DFT results

Within r2SCAN, MnFeNiO4 (Imma) (at 7.5 GPa) is found to have a calculated energy gap of 0.00 eV. SnZrCa2O6 (P4/mmm) was studied in PBE, where its calculated energy gap equals 2.65 eV. Within WC, Ta2NbC3 (P-6m2) (-3% uniaxial strain along [0001], other dimensions held) is found to have a calculated energy gap of 0.00 eV. WSiC2 (P3m1) was studied in WC, where its calculated energy gap equals 0.00 eV. GeSi2 (Imma) (at 6 GPa) was studied in PBE0@PBE, where its calculated energy gap equals 1.54 eV. Within PBEsol, PtPdTe2 (Pmmm) is found to have a calculated energy gap of 0.00 eV. Within GW (G0W0@PBE), Li5PS4Cl2 (Amm2) (+1% biaxial strain in the (001) plane) is found to have a calculated energy gap of 4.73 eV. Rh3Pb2S2 (R-3m) (on the lattice of Rh3Pb2Se2) was studied in PBE, where its calculated energy gap equals 0.00 eV. Within PBE, Li4CSe6O (P31m) is found to have a calculated energy gap of 0.00 eV. Experiment gives ZrSe2 (P-3m1) an optical gap of 1.2 eV (nominal composition, actually Se-deficient, optical measurements). ZrSe2 (P63/mmc) was studied in PBE+D3(BJ), where its calculated energy gap equals 0.00 eV. Ga5Al3Se6S2 (P3m1) (-1% biaxial strain in the (0001) plane) was studied in PBE+D3(BJ), where its calculated energy gap equals 1.08 eV. As measured, CdTe (P63mc) has a band gap of 1.47 eV (film, UV-Vis absorption). Within PBE, wurtzite CdTe (P63mc) is found to have a calculated energy gap of 0.61 eV. Within PBEsol, MgLiRbF4 (P4/mmm) (at 4 GPa) is found to have a calculated energy gap of 5.76 eV. When CdCl2 (phase not stated) is measured, the band gap is 6.7 eV (35 K, approximate, onset of interband transition above exciton peak, reflectance). CdCl2 (P42/nmc) was studied in GW (G0W0@PBE), where its calculated energy gap equals 4.67 eV. FeTlO3 (R-3c) (spins ferromagnetic) was studied in rVV10, where its calculated energy gap equals 0.00 eV. Within RPBE+D3, AuInSb2 (R3m) is found to have a calculated energy gap of 0.00 eV.